Simulation summary

At the vdW-DF3-opt1 level, LaTlS₂ (space group No. 166) (remark: without LO-TO splitting) shows a highest Γ-point phonon frequency of 243 cm⁻¹. At the r2SCAN level, ScNiF₆ (space group No. 148) (at 3 GPa) (remark: without LO-TO splitting) shows a highest Γ-point phonon frequency of 617 cm⁻¹. According to MACE-MPA-0 (machine-learned potential), Pb₃PtS₇Te (space group No. 160) (on the lattice of Sn3PtS7Te) (remark: without LO-TO splitting) has a highest Γ-point phonon frequency of 306 cm⁻¹. In experiments on SrO2 (I4/mmm), the highest zone-centre phonon is 865 cm⁻¹ (powder, Raman). According to r²SCAN+D3(BJ), strontium peroxide (space group No. 63) (remark: without LO-TO splitting) has a highest Γ-point phonon frequency of 889 cm⁻¹. At the r2SCAN level, BaAu₂Zn₂ (space group No. 139) (remark: without LO-TO splitting) shows a highest Γ-point phonon frequency of 149 cm⁻¹. At the r2SCAN level, B6Sb5P (space group P31m) (+1.5% shear strain between [11-20] and [0001]) (remark: without LO-TO splitting) shows a highest Γ-point phonon frequency of 690 cm⁻¹. According to PBEsol, CsRbLi₂Te₂ (space group No. 99) (remark: without LO-TO splitting) has a highest Γ-point phonon frequency of 316 cm⁻¹. At the BEEF-vdW level, SrCdSi (space group P63/mmc) (on the lattice of SrZnSi) (remark: without LO-TO splitting) shows a highest Γ-point phonon frequency of 338 cm⁻¹.